First-principles data

| formula | space group | method | remark | result | experiment |
|---|---|---|---|---|---|
| rhombohedral yttrium oxyfluoride | R-3m, rhombohedral | G0W0 with the Bethe-Salpeter equation (from r2SCAN) | - | calculated optical bandgap at the G0W0/BSE level 6.43 eV; lowest direct exciton energy (G0W0+BSE) 6.43 eV; calculated excitonic binding energy entering the optical bandgap 1.21 eV | band gap = 7.2 eV (powder) |
| Mg3BN3 | P63/mmc | G0W0 with the Bethe-Salpeter equation (from r2SCAN) | - | calculated optical bandgap at the G0W0/BSE level 3.01 eV; lowest direct exciton energy (G0W0+BSE) 3.01 eV; calculated excitonic binding energy entering the optical bandgap 0.28 eV | - |
| ordered Mg$_{0.5}$Hg$_{0.5}$O | R-3m, rhombohedral | G0W0 with the Bethe-Salpeter equation (from r2SCAN) | estimated for the indirect exciton, with the direct one at 3.60 eV | calculated optical bandgap at the G0W0/BSE level 3.09 eV | - |
| LaTaO2F4 | I4/m | G0W0 with the Bethe-Salpeter equation (from r2SCAN) | estimated for the indirect exciton, with the direct one at 4.60 eV | calculated optical bandgap at the G0W0/BSE level 4.29 eV | - |
| CaIn$_{2}$O$_{4}$ (calcium indate) | Fd-3m, cubic | G0W0 with the Bethe-Salpeter equation (from r2SCAN) | - | calculated optical bandgap at the G0W0/BSE level 3.69 eV; lowest direct exciton energy (G0W0+BSE) 3.69 eV; calculated excitonic binding energy entering the optical bandgap 0.30 eV | CaIn2O4 (Pnma): band gap = 3.2 eV (powder, approximate, RuO2-loaded photocatalyst) |
| BeTe | P63mc | G0W0 with the Wannier-Mott model (from r2SCAN) | estimated for the indirect exciton, with the direct one at 4.18 eV, and with the binding by the Wannier-Mott model | calculated optical bandgap at the G0W0/BSE level 3.36 eV | BeTe (zinc blende, F-43m): band gap = 2.8 eV (300 K, indirect, optical reflection) |